Calculated properties

| formula | symmetry | theory | result | measured |
|---|---|---|---|---|
| MnPS3 | C2/m | r2SCAN | lattice constant b 10.504 Å; lattice constant c 7.030 Å; cell angle β 106.47 degrees | a = 6.077, b = 10.55, c = 6.805 Å (monoclinic layered, powder XRD, on the paper's own axes) |
| Cd4P2I3 | Pbca | PBEsol | lattice constant b 12.926 Å; lattice constant c 12.593 Å | a = 12.654, b = 12.89, c = 12.725 Å (diffraction, on the paper's own axes) |
| Zn2P2S6 | C2/m | PBE | lattice constant b 10.416 Å; lattice constant c 7.761 Å; cell angle β 105.23 degrees | a = 5.958, b = 10.325, c = 6.765 Å (monoclinic layered, single crystal, single-crystal XRD, on the paper's own axes) |
| GdScO3 (gadolinium scandium oxide) | Pnma | PBEsol | lattice constant b 7.900 Å; lattice constant c 5.447 Å | a = 5.742, b = 7.926, c = 5.482 Å (diffraction, on the paper's own axes) |
| orthorhombic YFO | Pnma | r2SCAN | lattice constant b 7.599 Å | a = 5.588, b = 7.595, c = 5.274 Å (diffraction, on the paper's own axes) |
| gadolinium scandium sulfide GdScS3 | Pnma | r2SCAN | lattice constant b 9.523 Å | a = 7.036, b = 9.457, c = 6.383 Å (diffraction, on the paper's own axes) |
| Ba6BiB3S12 | P2_1/c | PBEsol | lattice constant b 20.929 Å; lattice constant c 8.261 Å; cell angle β 101.47 degrees | - |
| Na2Be4(B2O5)(BO3)2 | P1 | HSE06 | lattice constant b 12.827 Å; lattice constant c 15.245 Å; cell angle α 89.94 degrees; cell angle β 89.98 degrees; cell angle γ 69.77 degrees | - |
| manganese boride Mn3B4 | Immm | PBEsol | lattice constant b 2.933 Å; lattice constant c 12.557 Å | a = 2.96, b = 3.032, c = 12.86 Å (diffraction, on the paper's own axes) |
| CrB-type ZrNi | - | r2SCAN | lattice constant b 10.024 Å; lattice constant c 4.042 Å | a = 3.262, b = 9.972, c = 4.103 Å (orthorhombic Cmcm, 300 K, powder XRD, on the paper's own axes) |
| BaLa2In2S7 | Pbam | r2SCAN | lattice constant b 12.504 Å; lattice constant c 4.088 Å | - |